Computed values

crystal, space group, system, functional, remark, result, experimental value
Pd6Te5Se, R32, -, PET-OMat-S (machine-learned potential), -, B_0 93 GPa, -
β-PtI2, P21/c, -, PBEsol, -, calculated direct band gap 0.967 eV, -
titanium niobium carbide (TiNbC2), P4/mmm, "neutral O at an interstitial site, 32 atoms per supercell", PBE, -, DOS near E_F (about ±0.4 eV) 0.307 states/eV per atom, -
SiGe, Pm, "Bi substituting for Si (site 3 of 6), 1 in 12", GFN1-xTB (tight binding), -, calculated HOMO-LUMO gap 0.000 eV, -
GaAl2Sb3, Cm, -, PBEsol, -, minimum distance between any two atoms 2.652 Å, -
niobium tin platinum sulfide (NbSnPtS6), Cm, "sheet, 1 ML", PBE+D3(BJ), -, DOS near E_F (about ±0.2 eV) 0.352 states/eV per atom, -
indium gallium aluminum phosphide (In2Ga2AlP5), R3m, -, PET-OMat-S+D3(BJ) (machine-learned potential), -, VRH shear modulus G 39.12 GPa; Hill-averaged Young's modulus 99.90 GPa; C11 132.6 GPa; C12 47.55 GPa; C13 39.95 GPa; C33 151.1 GPa, -
lead chromium oxide (PbCrO4), Cmmm, -, MACE-MPA-0 (machine-learned potential), -, VRH shear modulus G 48.65 GPa; Hill-averaged Young's modulus 131.3 GPa, -
manganese germanide (MnGe), P213, -, PBE, -, magnetic moment per atom 1.0 μB/atom, "saturation moment per atom = 1 μB (cubic B20 (FeSi type), ceramic, high-field magnetisation)"
alpha-quartz SiO2, -, "(0001) surface plane, d_slab = 9.1 Å", WC, doubtful: it includes the strain energy of another functional's geometry, surface energy σ 2.3 J m-2, "SiO2 (quartz, P3121): mean surface energy = 0.78 J/m² (powder)"
CuSe2, Pa-3, "(001) surface, 6.1 Å film", LDA, -, DOS near E_F (about ±0.2 eV) 0.850 states/eV per atom, -
scandium indium gallium oxide (ScInGa2O6), P-3m1, "neutral vacant O site (next to 1 Ga and 3 In), 30 atoms per supercell", PBEsol, -, mean outward relaxation of the nearest neighbours around the defect -0.038 Å; maximum host-atom displacement Δr_max 0.188 Å, -
platinum germanide (PtGe2), Pnnm, "(0 1 0) surface plane, d_slab = 12.6 Å", rSCAN, -, DOS near E_F (about ±0.2 eV) 0.425 states/eV per atom, -
Sn3SiO8, R-3, "neutral vacant O site (next to 3 Sn), 24-atom supercell, elemental reference states", r2SCAN, doubtful: it includes the strain energy of another functional's geometry, E_form 4.0 eV, -
chalcopyrite AgGaS2, I-42d, "(1 1 0) surface plane, d_slab = 6.1 Å", PBEsol, -, calculated E_gap 1.9 eV, bulk AgGaS2 (I-42d): band gap = 2.7 eV
scandium titanium nitride (ScTi3N4), R-3m, "Nb substituting for Ti (site 1 of 2), 16.7% Nb substitution", PBEsol, -, "lattice parameter a 3.023 Å; length of lattice vector c 29.81 Å; ⟨d_NN⟩ (dopant site, 6-fold coordination) 2.186 Å; per-atom volume change ΔV/V_0 1.568 %", -
InGa2Al2P5, R3m, -, PBEsol, -, ΔE_f -0.4 eV/atom, -
Hg4TeS3, P-43m, -, PET-OMat-S (machine-learned potential), -, atomic volume 29 A^3/atom, -
K4Ag2AsP, Amm2, -, PBE, -, calculated density 3.308 g/cm^3; avg. NN distance r_NN 2.945 Å; lattice parameter a 6.099 Å; b-axis length 10.04 Å; length of lattice vector c 7.841 Å; mean nearest-neighbour (NN) distance of arsenic for a coordination number of 2 2.564 Å, -
potassium gold arsenide (K2AuAs), Cmcm, -, PBEsol, doubtful, reciprocal of the direction-averaged inverse hole effective mass 1.395 m0, -
ZrTiO4, Pmma, -, r²SCAN+D3(BJ), -, calculated direct band gap 2.626 eV, "ZrTiO4 (alloy, Pbcn): band gap = 3.65 eV (diffuse reflectance at room temperature)"
HfNF, Pmn21, "(100) surface, 8.3 Å film", PBE, -, ionisation energy 4.3 eV, -
GaAlAs2, P-4m2, "Si substituting for Al, under +2% of biaxial strain in the (001) plane, 1 in 8", PBE+D3, -, calculated widest band gap in the vicinity of the Fermi level 0.501 eV; calculated HOMO-LUMO gap 0.000 eV, -
indium gallium aluminum phosphide (InGaAlP3), Imm2, "(0 1 0) surface plane, d_slab = 8.0 Å", HSE06@PBE, -, ionisation energy 5.8 eV, -
HfSiC2, P3m1, "(11-20) surface plane, d_slab = 8.3 Å", HSE03, -, calculated E_gap 1.2 eV, -
FeB4, Pnnm, "(010) surface, 10.5 Å film", MACE-MPA-0 (machine-learned potential), -, surface energy σ 3.1 J m-2, -
BN, P-6m2, "sheet, 2 layers", rev-vdW-DF2, "doubtful: differences from other cells or methods may come from unequal k-meshes, smearings or other settings", electron affinity 1.7 eV, "BN (cubic, F-43m): electron affinity = -0.3 eV"
orthorhombic NiSi, Pnma, "(0 0 1) surface plane, d_slab = 5.6 Å", RPBE, -, DOS near E_F (about ±0.2 eV) 0.640 states/eV per atom, -
CsAsF6, R-3, "(11-20) surface plane, d_slab = 7.4 Å", PBEsol, -, electron affinity 4.3 eV, -
W2MoSi6, C2/m, -, SevenNet-0 (machine-learned potential), without LO-TO splitting, highest phonon wavenumber at q = 0 (without LO–TO splitting) 341 cm^-1, -
Ge2Si, C2/m, "(1 0 0) surface plane, H-passivated thin film, t = 5.9 Å", HSE06@PBE, -, ionisation energy 4.9 eV, -
zirconium aluminum oxide (Zr10Al6O), P-31m, "neutral Al-on-Zr antisite defect (site 3 of 3), 34-atom supercell, elemental reference states", r2SCAN, doubtful: it includes the strain energy of another functional's geometry, E_form -0.2 eV, -